r²SCAN+D4 gives wurtzite InN (P63mc, hexagonal) (remark: without LO-TO splitting) a top zone-centre optical mode of 579 cm-1. Measurements on InN (F-43m) find a highest zone-centre phonon of 457 cm⁻¹ (film, Raman scattering). vdW-DF-cx gives Ga2 Ge1 S6 Sn1 (Fdd2, orthorhombic) a volume of 23.3 Å^3/atom. Measurements on it find a volume of 23.79 Å³/atom (298 K, diffraction).